{"compound": "ordered In0.25Ga0.75P0.5As0.5", "space_group": "Pm, monoclinic", "system": "fixed InGa3P2Sb2 cell", "method": "r2SCAN", "remark": "without LO-TO splitting", "ω_max(Γ) [cm-1]": 299}
{"compound": "VRuCoSi3", "space_group": "R3m, rhombohedral", "system": "external pressure of 3 GPa", "method": "PBEsol", "remark": "without LO-TO splitting", "ω_max(Γ) [cm-1]": 378}
{"compound": "CaCu2Sn2", "space_group": "C2/m, monoclinic", "method": "HSE06", "remark": "without LO-TO splitting", "ω_max(Γ) [cm-1]": 213}
{"compound": "TiSnS2Se2", "space_group": "Pm", "method": "r2SCAN+D3(BJ)", "remark": "without LO-TO splitting", "ω_max(Γ) [cm-1]": 340}
{"compound": "NaH2I", "space_group": "P21/m, monoclinic", "method": "rVV10", "remark": "without LO-TO splitting", "ω_max(Γ) [cm-1]": 4273}
{"compound": "Mn2Co3Al", "space_group": "Cmmm, orthorhombic", "method": "r2SCAN", "remark": "without LO-TO splitting", "ω_max(Γ) [cm-1]": 375}
{"compound": "Mg6TiO8", "space_group": "Fm-3m", "system": "+1.5% uniaxial strain along [001]", "method": "PBEsol", "remark": "without LO-TO splitting", "ω_max(Γ) [cm-1]": 648}
{"compound": "AlTlSb2", "space_group": "I-42d, tetragonal", "method": "PBEsol", "remark": "without LO-TO splitting", "ω_max(Γ) [cm-1]": 304}
{"compound": "BaMnGa2Ge", "space_group": "P4/mmm", "system": "+2.4% biaxial strain in the (100) plane", "method": "r2SCAN", "remark": "without LO-TO splitting", "ω_max(Γ) [cm-1]": 316}
{"compound": "Au6P3Te2Se", "space_group": "Cm, monoclinic", "method": "PBEsol", "remark": "without LO-TO splitting", "ω_max(Γ) [cm-1]": 293}
{"compound": "VC2", "space_group": "P6/mmm, hexagonal", "system": "fixed VB2 cell", "method": "HSE06", "remark": "doubtful; without LO-TO splitting", "ω_max(Γ) [cm-1]": 508}
{"compound": "NbCuAg", "space_group": "P63/mmc", "method": "PBEsol", "remark": "without LO-TO splitting", "ω_max(Γ) [cm-1]": 251}
{"compound": "Fr5CuO2Te", "space_group": "P4/mmm, tetragonal", "system": "biaxially strained by -2% in the (110) plane", "method": "PBEsol", "remark": "without LO-TO splitting", "ω_max(Γ) [cm-1]": 618}
{"compound": "MoB2", "space_group": "Pmmn, orthorhombic", "method": "MACE-MPA-0 (machine-learned potential)", "remark": "without LO-TO splitting", "ω_max(Γ) [cm-1]": 687}
{"compound": "ordered Mg0.25Cd0.75Te", "space_group": "C2/m, monoclinic", "method": "r2SCAN", "remark": "doubtful: the cells may differ in a second way, such as a distortion that only some of them made, so their differences needn't come from the stated change; without LO-TO splitting", "ω_max(Γ) [cm-1]": 216}
{"compound": "Ag2CdI4", "space_group": "I-42m, tetragonal", "system": "biaxially strained by -2.4% in the (100) plane", "method": "HISS", "remark": "without LO-TO splitting", "ω_max(Γ) [cm-1]": 148}
{"compound": "ordered In0.75Al0.25As0.5Sb0.5", "space_group": "Pmm2, orthorhombic", "system": "[010] axis strained uniaxially by +1%", "method": "PBEsol", "remark": "without LO-TO splitting", "ω_max(Γ) [cm-1]": 314}
{"compound": "ScBiS3", "space_group": "R3c, rhombohedral", "method": "PET-OMAD-S (machine-learned potential)", "remark": "without LO-TO splitting", "ω_max(Γ) [cm-1]": 330}
{"compound": "Sc2O2Te", "space_group": "P-3m1, trigonal", "method": "r2SCAN", "remark": "without LO-TO splitting", "ω_max(Γ) [cm-1]": 490}
{"compound": "TiRuAl2", "space_group": "P-6m2", "method": "PBEsol", "remark": "without LO-TO splitting", "ω_max(Γ) [cm-1]": 359}
{"compound": "VSi2I6", "space_group": "C2/m, monoclinic", "method": "rVV10", "remark": "without LO-TO splitting", "ω_max(Γ) [cm-1]": 233}
{"compound": "MgInBr2Cl", "space_group": "P4/mmm, tetragonal", "system": "[110] axis strained uniaxially by +2%", "method": "r2SCAN", "remark": "without LO-TO splitting", "ω_max(Γ) [cm-1]": 330}
{"compound": "LaCuO2", "space_group": "P63/mmc, hexagonal", "system": "biaxially strained by -0.5% in the (0001) plane", "method": "r2SCAN", "remark": "without LO-TO splitting", "ω_max(Γ) [cm-1]": 715, "observed": "unstrained LaCuO2 (3-layer polytype, R-3m): highest zone-centre phonon 652 cm⁻¹ (powder, Raman)"}
{"compound": "ordered Mg0.5Hg0.5Te", "space_group": "P-4m2, tetragonal", "system": "biaxially strained by -0.5% in the (001) plane", "method": "BLYP", "remark": "without LO-TO splitting", "ω_max(Γ) [cm-1]": 242}
{"compound": "NbAs2", "space_group": "C2/m, monoclinic", "system": "biaxially strained by +0.5% in the (001) plane", "method": "PBEsol", "remark": "without LO-TO splitting", "ω_max(Γ) [cm-1]": 291, "observed": "unstrained NbAs2 (monoclinic, C2/m): highest zone-centre phonon 300 cm⁻¹ (single crystal, 10 K, polarized Raman scattering)"}
{"compound": "Sc2Ru3Pt", "space_group": "R-3m", "method": "SevenNet-l3i5 (machine-learned potential)", "remark": "without LO-TO splitting", "ω_max(Γ) [cm-1]": 301}
{"compound": "La2Ag2Al", "space_group": "Immm, orthorhombic", "method": "PBEsol", "remark": "without LO-TO splitting", "ω_max(Γ) [cm-1]": 253}
{"compound": "La2SnN", "space_group": "R-3m, rhombohedral", "method": "PBEsol", "remark": "without LO-TO splitting", "ω_max(Γ) [cm-1]": 304}
{"compound": "hexagonal diamond Si", "space_group": "P63/mmc, hexagonal", "system": "biaxially strained by +1.5% in the (0001) plane", "method": "LDA", "remark": "without LO-TO splitting", "ω_max(Γ) [cm-1]": 500, "observed": "unstrained Si (4-layer polytype, P63/mmc): highest zone-centre phonon 516 cm⁻¹ (powder, Raman at room temperature)"}
{"compound": "Y2HfN3", "space_group": "I4/mmm", "method": "MACE-MPA-0 (machine-learned potential)", "remark": "without LO-TO splitting", "ω_max(Γ) [cm-1]": 523}
{"compound": "ScAgCr2O8", "space_group": "I-4m2, tetragonal", "method": "PBEsol", "remark": "without LO-TO splitting", "ω_max(Γ) [cm-1]": 897}
{"compound": "CaPbCdO2Br2", "space_group": "Cm, monoclinic", "method": "SevenNet-l3i5 (machine-learned potential)", "remark": "without LO-TO splitting", "ω_max(Γ) [cm-1]": 468}